Computed values

Ir4Ta2ScYSb4 [P21], periodic 2/2 multilayer; GGA-PBEsol (remark: doubtful: the result may have an error that comes from the set-up or the analysis); hole effective mass (harmonic mean over directions) 0.712 m₀
alpha-MnSe [Fm-3m]; PET-OMat-S (machine-learned potential) (remark: not the ground state); volume per atom 19.9 Å³/atom; vs observed: volume = 20.66 Å³/atom (diffraction)
iridium dioxide (IrO2) [Pa-3]; SevenNet-l3i5 (machine-learned potential); formation energy -0.68 eV per atom; vs observed: IrO2 (P42/mnm): formation enthalpy = -57.4 kcal/mol (298 K)
Ti2Sn [P63/mmc]; GGA-PBEsol; formation energy -0.41 eV per atom
Cr2LuYO8 [I-4m2], periodic 1/1 multilayer; GGA-PBEsol; volume per atom 12.8 Å³/atom
Pt3Co [Pm-3m]; WC; average DOS within approximately ±0.4 eV of the Fermi level 1.347 states/eV per atom; spin polarisation of the electronic states near the Fermi level -43.63 %; largest local spin magnetic moment μ_spin 1.939 Bohr magnetons; vs observed: ordered moment = 1.64 μB (for Co, polarized neutron diffraction)
ordered Cr4In0.5Ga0.5 [P4/m], periodic 1/1 multilayer; r2SCAN meta-GGA (remark: not the ground state; doubtful); volume per atom 12.4 Å³/atom
LaGdTa2O8 [P2], 1 + 1 superlattice; r2SCAN meta-GGA; largest local spin magnetic moment μ_spin 6.752 Bohr magnetons